Formula, Space group, Case, measured, Theory, Remark, Result
LaSe2 (lanthanum diselenide), P21/c, -, -, r²SCAN+rVV10, without LO-TO splitting, maximum zone-center phonon frequency (no LO-TO splitting) 206 cm^-1
IOF3 (iodosyl trifluoride), P212121, -, -, r²SCAN+rVV10 and r²SCAN, -, effective e33 along the optimum direction 0.23 C m⁻²; maximum longitudinal piezoelectric strain coefficient 6.0 pC/N; largest piezoelectric shear constant d 12.8 pC/N; magnitude of the piezoelectric charge constant under hydrostatic pressure 0.0 pC/N; maximum longitudinal piezoelectric voltage coefficient g33* 85.7 mV m/N; max. thickness-mode k² 1.7 %
Ca2MgAsP, Cmc21, T/K = 600, -, DFT-r2SCAN, -, cubic-to-harmonic force ratio in percent at classical thermal displacements 25; percentage of the inverse lifetime of heat-carrying phonons due to four-phonon collisions 9; percentage of lattice thermal conductivity from wave-like tunnelling 13
NaAl(AsO4)F, C2/c, -, "density = 3.915 g/cm³ (durangite, monoclinic, calculated from X-ray cell)", DFT-r2SCAN, -, ΔE_hull 0.0 meV per atom; cohesion energy 4.92 eV/atom; crystallographic density Dx 3.91 g/cm^3
Zr2SeS3, Pmn21, holes, -, HSE06 + SOC, -, (PF/τ)_max (300 K) 10 ×10¹⁰ W/(m K² s); (PF/τ)_max (600 K) 27 ×10¹⁰ W/(m K² s); (PF/τ)_max (900 K) 44 ×10¹⁰ W/(m K² s)
Sr3NiIrO6, R-3c, -, -, r²SCAN+U, -, nearest-neighbour Ir–O distance 2.02 Å; nearest-neighbour Ni–O distance 2.18 Å; nearest-neighbour Sr–O distance 2.48 Å
Al5As2PSe3, Pmm2, T/K = 300, -, DFT-r2SCAN, -, intragranular κ_lat along the a axis (grain size 100 nm) 12 W m-1 K-1; intragranular κ_lat along the b axis (grain size 100 nm) 4.3 W m-1 K-1; lattice contribution to the thermal conductivity along c within one grain of size 100 nm 5.3 W m-1 K-1
ThZr2F12, C2/m, -, -, DFT-r2SCAN, -, high-frequency dielectric constant ε∞ 2.57; ionic dielectric constant 8.58; refractive index n 1.60; refractive index anisotropy (Δn) 0.026; below-gap reflectance 0.054; electronic part of the polarisability (αel) 16.9 Å³ per formula unit
CaAg(CO3)2, C2/c, -, -, DFT-r2SCAN, has imaginary modes; without LO-TO splitting, maximum zone-center phonon frequency (no LO-TO splitting) 1494 cm^-1
NaOH (sodium hydroxide), P21/m, -, volume = 10.98 Å³/atom (diffraction), r²SCAN+rVV10, -, V/N 9.7 Å^3/atom
Cd2TeS, P-4m2, -, -, r²SCAN+rVV10, -, mean Cd on-site force constant 84 N/m; mean Te on-site force constant 117 N/m; mean S on-site force constant 109 N/m
AgMgF3, R-3c, -, -, DFT-r2SCAN, has imaginary modes, highest polar LO phonon frequency 567 cm^-1